Computed values

According to PBEsol, HfZrB (space group P2/m) has an average volume per atom of 16.1 Å³/atom. At the PET-OMAD-S (machine-learned potential) level, Cu2HgSnS3Se (space group Cm, monoclinic) shows an average volume per atom of 21.6 Å³/atom. According to LDA, D019 Fe3Ga (space group P63/mmc, hexagonal) (-2% uniaxial strain along [0001]) has an average volume per atom of 11.0 Å³/atom. Experiment gives unstrained Fe3Ga (Pm-3m) a volume of 12.45 Å³/atom (diffraction). According to AM05, Ta2Al3Ti2 (space group R-3m, rhombohedral) has an average volume per atom of 16.2 Å³/atom. According to SevenNet-0 (machine-learned potential), Nb6WSi (space group Pm-3) has an average volume per atom of 17.5 Å³/atom. According to PBEsol, Fe2Mn3Pt (space group P-3m1) (-2.4% biaxial strain in the (0001) plane) has an average volume per atom of 11.7 Å³/atom. According to SevenNet-0 (machine-learned potential), Sc2GeS4 (space group Fd-3m) has an average volume per atom of 22.7 Å³/atom. According to PBEsol, Ba2LaSbO6 (space group R-3, rhombohedral) (-1.5% biaxial strain in the (0001) plane) has an average volume per atom of 15.7 Å³/atom. According to BEEF-vdW, ZrHf2S (space group Cmcm, orthorhombic) has an average volume per atom of 19.2 Å³/atom. At the HSE06 level, In3Ga2P4As (space group I-4m2) (at 1.5 GPa) shows an average volume per atom of 23.5 Å³/atom. According to PET-MAD-S 1.6 (machine-learned potential), Sc2FeRu3C2P2 (space group Cm, monoclinic) (+1.6% biaxial strain in the (100) plane) has an average volume per atom of 13.5 Å³/atom. At the PET-OMat-S (machine-learned potential) level, Sc3RuCoAl3Ga (space group P-6, hexagonal) shows an average volume per atom of 16.9 Å³/atom. According to PBEsol, Fe2Co7Pd3 (space group Cm, monoclinic) has an average volume per atom of 11.8 Å³/atom. According to MACE-MPA-0 (machine-learned potential), CoPd3Ni (space group Cm, monoclinic) has an average volume per atom of 13.8 Å³/atom. At the MACE-MPA-0 (machine-learned potential) level, NbPd3Ge2 (space group P63/mmc, hexagonal) shows an average volume per atom of 15.3 Å³/atom. At the PBEsol level, Ti3MnPt12 (space group Im-3m, cubic) shows an average volume per atom of 14.8 Å³/atom. According to PET-MAD-S 1.6 (machine-learned potential), ordered Si0.5Ge0.5 (space group P4122, tetragonal) has an average volume per atom of 21.4 Å³/atom. According to LDA, ordered Si0.25Ge0.75 (space group P3m1, trigonal) (-1.5% biaxial strain in the (0001) plane) has an average volume per atom of 20.6 Å³/atom. At the r2SCAN level, WAlO4 (space group Cmmm, orthorhombic) (-0.75% uniaxial strain along [010]) shows an average volume per atom of 9.9 Å³/atom. Experimentally, unstrained WAlO4 (C2/m) has a volume of 9.78 Å³/atom (diffraction). According to EAM (force field), TaW6Al (space group R-3m) has an average volume per atom of 16.5 Å³/atom. According to PBEsol+D3(BJ), Pu2Au2In (space group P4/mbm, tetragonal) (remark: not the ground state) has an average volume per atom of 22.2 Å³/atom. At the HSE06 level, Cd2Mg4S3Se3 (space group P3m1, trigonal) shows an average volume per atom of 25.3 Å³/atom. According to BEEF-vdW, Cd2Ga2O5 (space group R3m, rhombohedral) has an average volume per atom of 13.3 Å³/atom. At the PBEsol level, Sc2Se2Te (space group Immm, orthorhombic) (-0.5% biaxial strain in the (001) plane) shows an average volume per atom of 25.6 Å³/atom. According to r2SCAN, Cu3Au-type TiPt3 (-1% uniaxial strain along [001]) has an average volume per atom of 15.0 Å³/atom. In the lab, unstrained TiPt3 (Pm-3m) shows a volume of 14.80 Å³/atom (diffraction). At the PBEsol level, Mg2SnCdSe4 (space group C2/m) (+0.75% biaxial strain in the (010) plane) shows an average volume per atom of 22.6 Å³/atom. According to rev-vdW-DF2, Ge3Sc2Se3Te3 (space group R3m, rhombohedral) has an average volume per atom of 26.1 Å³/atom. According to LDA, MoSi2 (space group Pnma, orthorhombic) has an average volume per atom of 13.7 Å³/atom. When MoSi2 (I4/mmm) is measured, the volume is 13.42 Å³/atom (diffraction). According to r2SCAN, In2Ga2NSb3 (space group R-3m, rhombohedral) has an average volume per atom of 21.7 Å³/atom. According to PBEsol, CaZrNi2Sb2 (space group R3m, rhombohedral) has an average volume per atom of 19.7 Å³/atom. At the HSE06 level, orthorhombic CaVO3 (space group Pnma) shows an average volume per atom of 10.5 Å³/atom. According to HSE06, Ti2Cu3Al (space group Cmmm) (remark: doubtful) has an average volume per atom of 14.1 Å³/atom.